[HSE] monoclinic MoO7TeZn2 [P21]: calculated minimum direct energy gap = 4.86 eV
[DD-RSH-CAM with spin-orbit coupling] orthorhombic NaO6ScSe2 [Pnma], on the r2SCAN structure: calculated band gap = 7.14 eV; vs observed: optical gap = 5.5 eV (298 K, UV-vis diffuse reflectance)